Calculated properties

MoF6 (Im-3m), at 6 GPa; LDA; calculated electronic band gap: 4.28 eV
niobium monoselenide (Cmcm), in the unit cell of VSe; MACE-MPA-0 (machine-learned potential) (remark: doubtful); single-crystal elastic constant C11: 120.8 GPa; single-crystal elastic constant C12: 199.3 GPa; single-crystal elastic constant C13: 256.4 GPa; single-crystal elastic constant C33: 312.0 GPa; single-crystal elastic constant C44: 141.8 GPa
In3Au2P5 (P4/mmm), in the unit cell of In3Ga2P5; PBEsol; 589 nm reflectivity: 60.70 %; index of refraction at 589 nm: 2.439; extinction coefficient k at 589 nm: 3.605; index of refraction at 193 nm: 0.935; extinction coefficient k at 193 nm: 2.256
YSn2 (P6/mmm); r2SCAN-L; calculated electronic band gap: 0.00 eV
VRhPd6 (P4/mmm); LDA; total magnetic moment per atom: 0.00 μB/atom
MnTe (P63/mmc), +1% biaxial strain in the (0001) plane; LDA; mean atomic volume: 21.7 Å^3/atom [expt.: unstrained MnTe (P63/mmc): volume = 25.08 Å³/atom (diffraction)]
K6ZnCdH10 (I-42m), -1% biaxial strain in the (001) plane; PBEsol; harmonic mean of the directional hole effective masses: 1.826 m0; E_strain: 0.431 meV atom⁻¹; mean in-plane normal stress in the tension-positive convention: -0.302 GPa
Ru3GaGe2 (P6/mmm), P6/mmm-ordered, unlike-pair fraction 30%; PBEsol; D(E) averaged from about 0.4 eV below to about 0.4 eV above EF: 1.195 states/eV per atom
Ba3Be3As2PH3 (R3), +0.8% biaxial strain in the (10-10) plane; HSE06; mean atomic volume: 18.1 Å^3/atom
MgNSe3 (R-3); HSE06+D3(BJ); D(E) averaged from about 0.2 eV below to about 0.2 eV above EF: 0.107 states/eV per atom
YLuSc2O6 (P-3m1); MACE-MPA-0 (machine-learned potential); mean atomic volume: 13.5 Å^3/atom
germania (Pbca); r2SCAN (remark: doubtful); harmonic mean of the directional hole effective masses: 3.687 m0
ZrW2TiC4 (C2/m); LAK (remark: doubtful: it includes the strain energy of another functional's geometry); E_f: -0.43 eV/atom
Mn4Si7 (P-4c2), +1.6% [001] uniaxial strain; HSE06; effective mass of electrons: 1.36 m0
VAg3 (Pm-3m); PET-OMat-S (machine-learned potential); B0: 96 GPa
LiYbCu2P2 (P-3m1); LDA (remark: doubtful: differences from other cells or methods may come from unequal k-meshes, smearings or other settings); D(E) averaged from about 0.2 eV below to about 0.2 eV above EF: 0.080 states/eV per atom